Computed values

[r2SCAN] As3 Be2 Ge2 P1 (C2, no. 5) (remark: signs depend on the cell's orientation): e14 component of the piezoelectric stress tensor = -0.08 C m⁻², e16 component of the piezoelectric stress tensor = 0.12 C m⁻², e21 component of the piezoelectric stress tensor = 0.15 C m⁻², e22 component of the piezoelectric stress tensor = 0.02 C m⁻², e23 component of the piezoelectric stress tensor = -0.07 C m⁻², e25 component of the piezoelectric stress tensor = -0.10 C m⁻²
[r2SCAN + spin-orbit coupling] Ag2 Ga1 In1 Te4 (I-42m, no. 121), electrons (remark: The undoped crystal's own electrons and holes change the coefficient by 10 μV/K or more up to 10¹⁹ per cm³ at 600 K and up to 10¹⁹ at 900 K, and the second set's often at heavier doping and lower temperature too. Those values hang on the gap, and on giving electrons and holes the same relaxation time. r2SCAN usually makes a gap too narrow. HSE06 gives these bands a gap of 0.43 eV): (PF/τ)_max (300 K, abs(S) ≥ 100 μV/K) = 0.78 ×10¹⁰ W/(m K² s), (PF/τ)_max (600 K, abs(S) ≥ 100 μV/K) = 13 ×10¹⁰ W/(m K² s)
[r2SCAN + spin-orbit coupling] In2Te5 (C2/m) (remark: The undoped crystal's own electrons and holes change the coefficient by 10 μV/K or more up to 10¹⁹ per cm³ at 900 K, and the second set's often at heavier doping and lower temperature too. Those values hang on the gap, and on giving electrons and holes the same relaxation time. r2SCAN usually makes a gap too narrow. HSE06 gives these bands a gap of 1.07 eV): intrinsic S at T = 600 K (DOS scattering model) = -589 uV/K, intrinsic S at T = 900 K (DOS scattering model) = -413 uV/K
[r2SCAN+rVV10] Be1 Te2 Zn1 (P-4m2, no. 115), at T = 600 K: κ_lat (a axis) = 9.9 W/(m·K), phonon thermal conductivity along b = 9.9 W/(m·K), κL along c = 8.2 W/(m·K)
[r2SCAN+rVV10] Cs1 Pt2 Se3 (R-3m, no. 166): computed spin-orbit-corrected direct band-gap energy = 1.00 eV
[r2SCAN + spin-orbit coupling] geikielite (MgTiO3), electrons (remark: The electrons are so heavy that they may hop rather than move in bands, which the calculation assumes): Seebeck coefficient α for a doping density of 1e+18/cm³ at 900 K = -899 uV/K, Seebeck coefficient α for a doping density of 1e+19/cm³ at 900 K = -701 uV/K, Seebeck coefficient α for a doping density of 1e+20/cm³ at 900 K = -502 uV/K, Seebeck coefficient α for a doping density of 1e+21/cm³ at 900 K = -303 uV/K
[r2SCAN+rVV10] O1 P2 Sr4 (Cmce, no. 64): mean force-constant self-term for Sr = 86 N/m, mean force-constant self-term for P = 70 N/m, mean force-constant self-term for O = 118 N/m
[HSE06 + spin-orbit coupling] B2 Ir6 Sn5 (P-62m, no. 189), electrons: Seebeck coefficient α for a doping density of 1e+18/cm³ at 900 K = 6 uV/K, Seebeck coefficient α for a doping density of 1e+19/cm³ at 900 K = 6 uV/K, Seebeck coefficient α for a doping density of 1e+20/cm³ at 900 K = 5 uV/K, Seebeck coefficient α for a doping density of 1e+21/cm³ at 900 K = 0 uV/K
[r2SCAN] Mg2GeSe4 (Pnma), at 600 K: median MFP of heat-carrying phonons = 18 nm, median velocity of the phonons responsible for heat conduction = 2.2 km s⁻¹, κ-weighted median phonon relaxation time = 7.0 ps
[r2SCAN] Ba1 Be4 Li2 O6 (P4/ncc, no. 130), at T = 600 K: frequency at 50% cumulative lattice thermal conductivity = 73 cm^-1, frequency at 90% cumulative lattice thermal conductivity = 441 cm^-1
[r2SCAN] Al1 Cl4 Li1 (P21/c, no. 14) (remark: without LO-TO splitting): ω_max(Γ) = 546 cm^-1; vs measured: Al1 Cl4 Li1 (orthorhombic oP12, defect wurtz-stannite type, Pmn21): highest zone-centre phonon 523 cm⁻¹ (powder, FT-Raman)
[r2SCAN+rVV10] F5 Ge1 Se2 (C2/m, no. 12) (remark: has imaginary modes; without LO-TO splitting): ω_max(Γ) = 687 cm^-1